DFT results

HfPdGa (No. 190), Li atom occupying a Pd lattice site (Li_{Pd}) (10-fold site), 1/12 substitution | r²SCAN+rVV10 | density of states N(E) averaged over approximately EF ± 0.4 eV: 0.377 states/eV per atom
HfZn3Ga3 (No. 166), Ni atom occupying a Zn lattice site (Ni_{Zn}), 8.33% Ni substitution | PBEsol | density of states N(E) averaged over approximately EF ± 0.4 eV: 0.381 states/eV per atom
Ta4AuC3 (P63/mmc), In substituting for Au, 25% In | r²SCAN+SOC | density of states N(E) averaged over approximately EF ± 0.4 eV: 0.346 states/eV per atom
Ti3CoAl8 (No. 10), neutral Ti monovacancy (V_{Ti}) (next to 12 Al), cell size N_atoms = 24 | r²SCAN | density of states N(E) averaged over approximately EF ± 0.4 eV: 0.521 states/eV per atom
Ti4GaC3 MAX phase, Nb atom occupying a Ti lattice site (Nb_{Ti}) (3-fold site), 12.5% Nb substitution | WC | density of states N(E) averaged over approximately EF ± 0.4 eV: 0.295 states/eV per atom
CaPd2PAs (No. 107), Bi atom occupying an As lattice site (Bi_{As}), 1/9 substitution | HSE06 | density of states N(E) averaged over approximately EF ± 0.4 eV: 0.310 states/eV per atom
copper aluminate (CuAl2O4) (No. 141) | SOGGA11 | density of states N(E) averaged over approximately EF ± 0.4 eV: 0.500 states/eV per atom | near-EF spin polarization: -71.77 % | maximum local spin moment: 0.678 Bohr magnetons
Ta2NbSi3C6 (No. 156), neutral Si antisite on the C site (Si_{C}) (site 1 of 6), cell size N_atoms = 36 | r²SCAN | density of states N(E) averaged over approximately EF ± 0.4 eV: 0.204 states/eV per atom
Ta4IrCo (No. 124) | LDA | density of states N(E) averaged over approximately EF ± 0.4 eV: 0.894 states/eV per atom
IrSn (No. 164), Sb atom occupying a Sn lattice site (Sb_{Sn}), 1/18 substitution | r²SCAN+D3(BJ)+SOC | density of states N(E) averaged over approximately EF ± 0.4 eV: 0.444 states/eV per atom
Sr2LaMn2O7 (No. 107) | optPBE-vdW | density of states N(E) averaged over approximately EF ± 0.4 eV: 0.145 states/eV per atom | near-EF spin polarization: 36.19 % | maximum local spin moment: 3.129 Bohr magnetons [measured: Sr2LaMn2O7 (bilayer Ruddlesden-Popper, tetragonal, type-A AFM, I4/mmm): ordered moment 2.63 μB (for Mn, 20 K, single crystal neutron diffraction)]
Zr6RhAs2 (P31m), neutral Zr vacancy (14-fold site), 27-atom cell | PBEsol | density of states N(E) averaged over approximately EF ± 0.4 eV: 0.809 states/eV per atom